Computed values

formula, symmetry, case, experiment, method, result
scandium antimonide, -, "thin (001)-oriented layer, about 12 Å thick, with yttrium in place of the outermost scandium", -, PBE, WF 4.10 eV
MoSeTe, P-3m1, "2D form, 1L nanosheet", -, RPBE, calculated bandgap 1.36 eV
In4AlSb4As, P1, -, -, PET-OMat-S (machine-learned potential), bulk modulus 41 GPa
In2AlP3, P-3m1, "(10-10) facet, 13.0 Å thick layer", -, PBEsol, D(E) averaged from about 0.2 eV below to about 0.2 eV above EF 0.262 states/eV per atom
Bi3Sb, R3m, "(0001) biaxial strain, ε∥ = +1.5%", -, PBEsol, length of lattice vector a 4.546 Å; c 22.61 Å
zinc-blende CdTe, F-43m, -, volume 34.01 Å³/atom (diffraction), PET-MAD-S 1.6 (machine-learned potential), volume 35.2 Å3/atom
TaWN2, Pmm2, "carbon at the nitrogen position (C_{N}) (next to 2 Ta and 4 W), C doping level: 16.7%", -, optB86b-vdW, D(E) averaged from about 0.4 eV below to about 0.4 eV above EF 0.309 states/eV per atom
B2 NiAl, Pm-3m, "(110) surface, 16.2 Å film", "work function 4.8 eV (single crystal, (110) face)", PBE, WF 4.56 eV
table salt, -, "(1 1 0) facet, 11.9 Å thick layer", NaCl (Fm-3m): surface energy 0.3 J/m² (single crystal), PET-MAD-S 1.6 (machine-learned potential), surface formation energy 0.39 J/m^2
ThRh2, P63/mmc, "(10-10) surface, 12.1 Å film", -, PBEsol, D(E) averaged from about 0.2 eV below to about 0.2 eV above EF 0.617 states/eV per atom
Si3CGe2, P3m1, "boron at the silicon position (B_{Si}) (next to 1 C), 1 in every 12 substituted", -, PET-OMAD-S (machine-learned potential), ΔE_sub -0.15 eV
MgCd3Zn4O8, P3m1, -, -, PBEsol, electron band mass 0.10 m_e